Simulation summary

- double perovskite Cs2NaScBr6: DFT (PBEsol) lowest optical phonon at the zone centre (negative if imaginary) 13.03 cm⁻¹, mean electronic relative permittivity 3.409, long-wavelength refractive index (mean over directions) 1.846, birefringence (extraordinary less ordinary index) 0.000
- wurtzite cadmium selenide (space group P63mc), P = 2 GPa: PET-OMAD-S (machine-learned potential) volume 27.2 Å³/atom; vs experiment: CdSe (P63mc) at ambient pressure: volume 28.05 Å³/atom (diffraction)
- BeMnSbCl (space group Cm): DFT-LDA (remark: doubtful: it includes the strain energy of another functional's geometry) formation energy -0.05 eV/atom
- L10 NiPt (space group P4/mmm): vdW-DF net magnetic moment 0.53 μB/atom; vs experiment: Ni0.5Pt0.5 (alloy, Fm-3m): saturation moment per atom 0.22 μB (average moment per atom)
- GeSi9 (space group R3m): DFT (PBEsol) hole mass (harmonic mean over directions) 0.208 m_e
- orthorhombic lanthanum tantalate, (001) in-plane biaxial strain of +3%, no out-of-plane cell relaxation: DFT (PBE) (remark: doubtful) hole mass (harmonic mean over directions) 3.528 m_e
- HfZnO3 (space group R32), +2.25% uniaxial strain along [0001], other dimensions held: HSE06 hybrid DFT calculated smallest direct gap 5.327 eV
- SrBiO2I (space group Cmcm), uniaxially strained by -1% along [100]: r2SCAN meta-GGA mean electron effective mass 0.55 m_e
- magnesium sulfide (MgS) (space group P63mc), under biaxial strain of -1% in the (0001) plane: DFT (PBEsol) volume 22.3 Å³/atom; vs experiment: unstrained MgS (Fm-3m): volume 17.61 Å³/atom (diffraction)
- InAlO3 (space group P63/mmc), uniaxially strained by -1% along [0001]: DFT (PBEsol) energy relative to the unstrained cell 0.861 meV/atom, uniaxial stress, positive in tension -2.318 GPa
- ordered Ta0.5Nb0.5W (space group P2/m), under biaxial strain of +1% in the (001) plane: MACE-MPA-0 (machine-learned potential) volume 17.1 Å³/atom
- W2SSe3 (space group Pmn21): PBE+D3(BJ) volume 19.3 Å³/atom
- orthorhombic MgSiN2 (space group Pna21), +1.2% shear strain between [001] and [010]: DFT (PBEsol) mean distance to the nearest neighbour 1.827 Å, shortest distance from Mg to its first shell of neighbours 2.069 Å, longest distance from Mg to its first shell of neighbours 2.125 Å
- LaScAl2O6 (space group P-3m1): SCAN (remark: doubtful: it includes the strain energy of another functional's geometry) formation energy -3.46 eV/atom
- Sn5Ge3Si4 (space group P3m1), -1.5% uniaxial strain along [1-100]: HSEsol (remark: doubtful: it includes the strain energy of another functional's geometry) energy relative to the unstrained cell 1.556 meV/atom
- FeMn3PtNi3 (space group P-4m2): DFT (PBE) volume 12.7 Å³/atom